Calculations on Mg$_3$GeO$_4$ in Cm with rev-vdW-DF2 yield an average volume per atom of 11 Å³/atom.
Calculations on NaBiTi$_2$O$_6$ (sodium bismuth titanium oxide) in R3 with MACE-MPA-0 (machine-learned potential) yield an average volume per atom of 12 Å³/atom.
With PBE+D3(BJ), we obtain for Li$_2$SrSnS$_4$ (lithium strontium tin sulfide) in I-42m an average volume per atom of 22 Å³/atom. In experiments on it, the volume is 21.94 Å³/atom (296 K, diffraction).
With PET-OMat-S (machine-learned potential), we obtain for HfNbN$_2$ (hafnium niobium nitride) in C2/m (uniaxially strained by -1.2% along [100]) an average volume per atom of 11 Å³/atom.
With r2SCAN meta-GGA, we obtain for ordered Ga$_{0.5}$Al$_{0.5}$N in P3m1 an average volume per atom of 11 Å³/atom.
With PET-OMAD-S (machine-learned potential), we obtain for Ag in Fm-3m (uniaxially strained by +1.2% along [110]) an average volume per atom of 17 Å³/atom. In the lab, unstrained Ag (Fm-3m) shows a volume of 17.06 Å³/atom (diffraction).
Calculations on CsRbTiF$_6$ (cesium rubidium titanium fluoride) in P3m1 with DFT (PBEsol) yield an average volume per atom of 17 Å³/atom.
With DFT-LDA, we obtain for ZnCdHg2S2Te2 in P3m1 (+2% biaxial strain in the (0001) plane) an average volume per atom of 28 Å³/atom.